Computed values

La$_3$Au$_3$SbP$_2$H$_3$ (No. 146), on the lattice of La3Au3SbAs2H3 | PET-OMAD-S (machine-learned potential) (remark: without LO-TO splitting) | highest zone-center phonon: 1278 cm-1
full-Heusler Co$_2$MnGa, +1.5% uniaxial strain along [111] | DFT (r2SCAN) (remark: without LO-TO splitting) | highest zone-center phonon: 278 cm-1 [measured: Co2MnGa (Fm-3m): highest zone-centre phonon = 260 cm⁻¹ (film, room-temperature infrared reflectance and transmittance)]
Ba$_2$SrPbPt$_2$O$_6$ (No. 8), +1.6% biaxial strain in the (010) plane | hybrid DFT (HSE06) (remark: without LO-TO splitting) | highest zone-center phonon: 619 cm-1
C$_6$N$_4$ (No. 14), at 1.5 GPa | rVV10 (remark: without LO-TO splitting) | highest zone-center phonon: 2260 cm-1
Ta5Mo (P4/mmm) | DFT-PBEsol (remark: without LO-TO splitting) | highest zone-center phonon: 211 cm-1
Sc$_3$GeTe$_2$ (No. 71), on the lattice of Sc3SiTe2 | hybrid DFT (HSE06) (remark: without LO-TO splitting) | highest zone-center phonon: 254 cm-1
Nb$_3$Ru (No. 225) | DFT-PBEsol (remark: without LO-TO splitting) | highest zone-center phonon: 236 cm-1
Y3Bi5O4 (C2), on the lattice of Y3Sc5O4 | DFT-PBEsol (remark: without LO-TO splitting) | highest zone-center phonon: 571 cm-1
MgVO3 (Cmcm) | hybrid DFT (HSE06) (remark: without LO-TO splitting) | highest zone-center phonon: 1021 cm-1
HfZrSi (P63/mmc) | PET-OMat-S (machine-learned potential) (remark: without LO-TO splitting) | highest zone-center phonon: 285 cm-1
IrPdCuGa (No. 216), +2% biaxial strain in the (001) plane | DFT-PBEsol (remark: without LO-TO splitting) | highest zone-center phonon: 212 cm-1
Rb$_2$PdS$_2$ (No. 71), on the lattice of K2PdS2 | DFT (r2SCAN) (remark: without LO-TO splitting) | highest zone-center phonon: 338 cm-1